Simulation summary

[PET-OMat-S (machine-learned potential)] ZrIr2SiGe (I4mm): bulk modulus K = 185 GPa
[PET-OMat-S (machine-learned potential)] CaTi2O4 (Cmcm, No. 63): volume = 10.9 A^3/atom; vs experimental value: volume = 10.87 Å³/atom (diffraction)